{"compound": "AlInN₃Sc", "space_group": "Cm, no. 8", "system": "29% unlike-species pairs, Cm ordering", "method": "DFT-PBEsol", "conduction-band effective mass [mₑ]": 0.24}
{"compound": "PtBiSb", "space_group": "R3", "system": "-1.5% biaxial strain in the (0001) plane", "method": "DFT (r2SCAN)", "ε⊥ (normal to the (0001) plane) [%]": 1.535}
{"compound": "3C-CSi", "system": "-2% (001) biaxial strain", "method": "DFT-PBEsol", "static relative permittivity": 10.3, "expt.": "unstrained CSi (cubic, F-43m): static permittivity = 9.72 (298 K, infrared)"}
{"compound": "Fe3CoMn2", "space_group": "P3m1", "method": "PET-OMat-S (machine-learned potential)", "remark": "without LO-TO splitting", "highest-frequency Γ mode without LO–TO splitting [cm-1]": 281}
{"compound": "CdMg₂Se₄Zn", "space_group": "Cm, no. 8", "method": "DFT-PBE", "Se-site bond length averaged over the 4 nearest neighbours [Å]": 2.592}
{"compound": "GaIn₃Se₃Te", "space_group": "P3m1, no. 156", "system": "uniaxially strained by +2% along [0001]", "method": "DFT (r2SCAN)", "hole effective mass (harmonic mean over directions) [mₑ]": 0.229}
{"compound": "GeO₈Si₃", "space_group": "P2/m, no. 10", "system": "+2% (001) biaxial strain", "method": "DFT-PBE", "volume per atom [Å³/atom]": 8.6}
{"compound": "tetragonal O₃SrTi", "system": "-1% (001) biaxial strain", "method": "rigid-ion Morse (force field)", "remark": "doubtful", "strain energy [meV/atom]": 1.995, "average in-plane normal stress (+ tensile, − compressive) [GPa]": -2.694}
{"compound": "CGe₅HfSi₅", "space_group": "Cm, no. 8", "method": "DFT-PBEsol", "ΔHf [eV atom⁻¹]": 0.10}
{"compound": "BaCCo₂N", "space_group": "Fmmm, no. 69", "method": "DFT-PBE", "ΔHf [eV atom⁻¹]": -0.10}
{"compound": "baddeleyite-type TiO2", "space_group": "P21/c", "method": "vdW-DF-cx", "volume per atom [Å³/atom]": 9.6, "expt.": "volume = 8.68 Å³/atom (diffraction)"}
{"compound": "Al₂AsInSb₂", "space_group": "P3m1, no. 156", "method": "DFT-PBEsol", "remark": "doubtful: the gap is so narrow that the bands may be inverted", "conduction-band effective mass [mₑ]": 0.03}
{"compound": "MnSi", "space_group": "Pm3̄m, no. 221", "method": "DFT (LDA)", "volume per atom [Å³/atom]": 10.4, "expt.": "MnSi (P213): volume = 11.82 Å³/atom (diffraction)"}
{"compound": "AlAs₃Ga₃Sb", "space_group": "Cm, no. 8", "system": "uniaxially strained by -0.8% along [001]", "method": "DFT (LDA)", "calculated band gap [eV]": 0.26}
{"compound": "AlBO₃", "space_group": "R3̄c, no. 167", "system": "keeping the GaBO₃ lattice", "method": "DFT-PBEsol", "bulk modulus B0 [GPa]": 150, "expt.": "unstrained AlBO3 (R-3c): bulk modulus = 207.2 GPa (synchrotron powder XRD in a diamond anvil cell at room temperature)"}
{"compound": "NiAs-type CrSb", "space_group": "P63/mmc", "system": "+2% uniaxial strain along [11-20]", "method": "DFT (LDA)", "magnetization M [Bohr magnetons per atom]": 1.40}
{"compound": "rhodochrosite (CMnO₃)", "system": "ε_biax = -1.5% in the (101̄0) plane, all other strains zero", "method": "DFT-PBE", "remark": "doubtful", "hole effective mass (harmonic mean over directions) [mₑ]": 3.316}
{"compound": "Mg2Pb", "space_group": "Fm-3m", "system": "on the lattice of Mg2Sn", "method": "PET-OMat-S (machine-learned potential)", "bulk modulus B0 [GPa]": 46, "expt.": "unstrained Mg2Pb (Fm-3m): bulk modulus = 38.6 GPa"}
{"compound": "half-Heusler NiSiTi", "method": "PET-OMat-S (machine-learned potential)", "ΔHf [eV atom⁻¹]": -0.75}
{"compound": "Ba₃HfO₉Sn₂", "space_group": "P4/mmm, no. 123", "method": "DFT-PBEsol", "hole effective mass (harmonic mean over directions) [mₑ]": 1.794}
{"compound": "MoSi₆W₂", "space_group": "Fmmm, no. 69", "system": "uniaxially strained by +0.75% along [001]", "method": "MACE-MPA-0 (machine-learned potential)", "volume per atom [Å³/atom]": 13.6}
{"compound": "Hf₄SSe₇", "space_group": "Cm, no. 8", "system": "-1.2% (100) biaxial strain", "method": "MACE-MPA-0+D3(BJ) (machine-learned potential)", "volume per atom [Å³/atom]": 23.1}
{"compound": "BaSrTi2O6", "space_group": "Cm", "system": "+4.5% biaxial strain in the (001) plane", "method": "DFT-PBEsol", "cell parameter a [Å]": 5.832, "b [Å]": 5.824, "c [Å]": 7.632, "crystallographic density Dx [g/cm^3]": 5.338, "mean NN distance [Å]": 2.025, "minimum first-shell distance around O [Å]": 1.844}
{"compound": "K₂O₃Zr", "space_group": "Pnma, no. 62", "method": "DFT-PBEsol", "volume per atom [Å³/atom]": 17.6, "expt.": "volume = 18.20 Å³/atom (diffraction)"}